Q: What does MS2 give for Cs3YBr6 (#225) (remark: doubtful)?
A: The hole mass (harmonic mean over directions) is 2.792 m_e.

Q: What does PBE give for InGaS3 (#155)?
A: The volume is 20.8 Å³/atom.

Task: estimate the PET-OMat-S (machine-learned potential) result for Fe3PdB2 (Fmm2) (remark: without LO-TO splitting).
Answer: top optical phonon 479 cm-1

Q: What does r2SCAN give for CoPtPd (#156)?
A: The net moment is 0.89 μB/atom.

Task: estimate the HSE03 result for Ti3SiO8 (#10) (-3.6% biaxial strain in the (001) plane).
Answer: calculated band gap 2.97 eV

Task: estimate the rev-vdW-DF2 result for ZrSeTe (#187).
Answer: volume 27.7 Å³/atom

Task: estimate the PBE result for ilmenite-type MnGeO3 (R-3) (+2% uniaxial strain along [0001]).
Answer: largest spin moment on one atom 4.762 μB
Measurements on unstrained MnGeO3 (R-3) find an ordered moment of 4.6 μB (for Mn, 4.2 K, time-of-flight neutron powder diffraction).

Q: What does SevenNet-l3i5 (machine-learned potential) give for La2TiCoS6 (Fm-3m) (remark: without LO-TO splitting)?
A: The top optical phonon is 434 cm-1.

Task: estimate the PBEsol result for a free-standing 2D crystal of GeBiSbTe4.
Answer: calculated smallest direct gap 0.951 eV

Task: estimate the PET-MAD-S 1.6+D3(BJ) (machine-learned potential) result for KLiAu2S2 (#38) (+1.6% biaxial strain in the (001) plane, other dimensions held).
Answer: energy relative to the unstrained cell 1.829 meV/atom and mean in-plane stress, positive in tension 0.735 GPa

Task: estimate the GFN1-xTB (tight binding) result for ZrTi3O8 (#21) (+2.4% shear strain between [100] and [010]) (remark: doubtful: the cells may differ in a second way, such as a distortion that only some of them made, so their differences needn't come from the stated change).
Answer: hole mass (harmonic mean over directions) 3.668 m_e, energy relative to the unstrained cell -0.596 meV/atom and shear stress 0.432 GPa

Task: estimate the revTPSS result for W3Al5 (#123).
Answer: calculated band gap 0.00 eV

Task: estimate the PET-OMAD-S (machine-learned potential) result for In3AlGa2N6 (P31m).
Answer: lowest optical phonon at the zone centre (negative if imaginary) 107.2 cm⁻¹

Task: estimate the LDA result for Zn5HgS6 (#156) (on the lattice of Cd5HgS6).
Answer: calculated band gap 0.39 eV

Q: What does WC give for boron trichloride (BCl3) (#176)?
A: The calculated smallest direct gap is 1.632 eV.

Task: estimate the PBE+D3(BJ) result for a sheet of InSbSeTe2 (remark: doubtful).
Answer: electron affinity 4.25 eV

Task: estimate the GFN1-xTB (tight binding) result for cubic boron phosphide.
Answer: Vickers hardness (empirical estimate) 20.38 GPa, longitudinal speed of sound in a polycrystal 10.88 km/s, transverse speed of sound in a polycrystal 6.824 km/s and elastic Debye temperature 977.9 K
Experimentally, it has a Knoop hardness of 3200 kgf/mm² (cubic, 298 K) and a Debye temperature of 980 K (sphalerite, approximate, low-temperature form).

Q: What does MACE-MPA-0 (machine-learned potential) give for KAlRu2O6 (Imm2) (-0.5% biaxial strain in the (001) plane)?
A: The energy relative to the unstrained cell is 0.430 meV/atom and the mean in-plane stress, positive in tension is -1.242 GPa.

Q: What does PBEsol give for Ni4Sn3Si (#6) (+3% biaxial strain in the (010) plane)?
A: The density of states within about 0.2 eV of the Fermi level is 0.326 states/eV per atom, the energy relative to the unstrained cell is 6.041 meV/atom and the mean in-plane stress, positive in tension is 2.050 GPa.

Q: What does PET-OMat-S (machine-learned potential) give for Nb3V2N5 (#38)?
A: The shear modulus (Hill average) is 219.5 GPa and the Young's modulus (Hill average) is 535.4 GPa.

Task: estimate the MACE-MPA-0 (machine-learned potential) result for AgWO3 (#221).
Answer: bulk modulus 172 GPa

Task: estimate the PBE result for Zr2FeAl (#57).
Answer: net moment 0.00 μB/atom

Q: What does PBEsol give for MgHgTe10 (#12)?
A: The density is 6.559 g/cm³, the mean distance to the nearest neighbour is 2.838 Å, the lattice constant a is 10.88 Å, the lattice constant b is 8.037 Å, the lattice constant c is 8.999 Å and the β of the conventional cell is 105.1 °.

Task: estimate the r2SCAN result for CsKCl2 (#166) (at 2 GPa).
Answer: volume 33.2 Å³/atom